First-principles data

Task: estimate the DFT-HSE06 result for ordered Sn<sub>0.5</sub>Ge<sub>0.5</sub> [Imm2].
Answer: mean atomic volume 28.8 Å³/atom

Task: estimate the r2SCAN+rVV10 result for AlSiTe3 [C2/m] (+1.5% biaxial strain in the (001) plane).
Answer: mean atomic volume 29.9 Å³/atom

As measured, GeS (Pnma) has a volume of 20.48 Å³/atom (diffraction).
Task: estimate the PBEsol+SOC result for rock-salt germanium monosulfide.
Answer: mean atomic volume 19.1 Å³/atom

Task: estimate the rev-vdW-DF2 result for In2GaN2As [P3m1].
Answer: mean atomic volume 18.5 Å³/atom

Task: estimate the PET-OMat-S (machine-learned potential) result for Cd<sub>2</sub>S<sub>3</sub>SeZn<sub>2</sub> [Pm].
Answer: mean atomic volume 23.9 Å³/atom

Task: estimate the rVV10 result for AgAsSr<sub>4</sub> [P2/m].
Answer: mean atomic volume 42.0 Å³/atom

Q: What does HISS+SOC give for LiLuNiSn [F-43m]?
A: The mean atomic volume is 16.5 Å³/atom.

Q: What does HISS give for AlNaSe<sub>2</sub> [C2/c]?
A: The mean atomic volume is 25.2 Å³/atom.